{"compound": "Ag2HgSnTe2S2", "space_group": "No. 5", "method": "r2SCAN+rVV10", "average volume per atom [Å^3/atom]": 28}
{"compound": "MgHf4N5", "space_group": "No. 12", "method": "DFT-r2SCAN", "average volume per atom [Å^3/atom]": 11}
{"compound": "Y3CdN", "space_group": "Imma", "method": "DFT-r2SCAN", "average volume per atom [Å^3/atom]": 22}
{"compound": "Ti7TcO8(SO4)8", "space_group": "No. 1", "method": "DFT-r2SCAN", "average volume per atom [Å^3/atom]": 13}
{"compound": "TaSbO4", "space_group": "Pnna", "method": "DFT-r2SCAN", "average volume per atom [Å^3/atom]": 14, "observed": "volume = 13.37 Å³/atom (diffraction)"}
{"compound": "Eu3GeO", "space_group": "Imma", "method": "DFT-r2SCAN", "average volume per atom [Å^3/atom]": 24}
{"compound": "BaVWO6", "space_group": "No. 15", "method": "r2SCAN+U", "average volume per atom [Å^3/atom]": 15}
{"compound": "Ag2HgSiTe2Se2", "space_group": "No. 5", "method": "HSE06+D3", "average volume per atom [Å^3/atom]": 27}